Calculated properties

At the r2SCAN meta-GGA level, Co2MnCrO6(OH)2 in P1 shows a shear modulus of 145 GPa and a Young's modulus of 358 GPa.
At the r2SCAN meta-GGA level, ordered Zr$_{0.5}$Ti$_{0.5}$S in No. 187 shows a shear modulus of 97 GPa and a Young's modulus of 237 GPa.
At the r2SCAN+rVV10 level, K4CdAs2 in R-3m shows a shear modulus of 8 GPa and a Young's modulus of 21 GPa.
At the r2SCAN+rVV10 level, 2-manganese tetraphosphide shows a shear modulus of 129.2 GPa and a Young's modulus of 300 GPa.
At the r2SCAN meta-GGA level, Cs2ScF5 in P4/mmm shows a shear modulus of 13 GPa and a Young's modulus of 32 GPa.
At the r2SCAN+rVV10 level, LiIrPtZn in No. 139 shows a shear modulus of 54.5 GPa and a Young's modulus of 148 GPa.
According to r2SCAN meta-GGA, CaHgGe in P63mc has a shear modulus of 35 GPa and a Young's modulus of 87 GPa.
Experimentally, In4Se3 (Pnnm) has a Young's modulus of 47 GPa (ultrasonic pulse-echo). At the r2SCAN+rVV10 level, tetraindium triselenide in No. 58 shows a shear modulus of 18 GPa and a Young's modulus of 47 GPa.
According to DFT (PBE), NaAgS in No. 70 has a shear modulus of 9 GPa and a Young's modulus of 26 GPa.
According to r2SCAN meta-GGA, Zn2Ga in P-3m1 has a shear modulus of 29 GPa and a Young's modulus of 77 GPa.
At the r2SCAN+rVV10 level, CdNiF$_{6}$ in No. 148 shows a shear modulus of 6 GPa and a Young's modulus of 16 GPa.
At the r2SCAN+rVV10 level, NaBaAu2Sb2 in P-3m1 shows a shear modulus of 21 GPa and a Young's modulus of 53 GPa.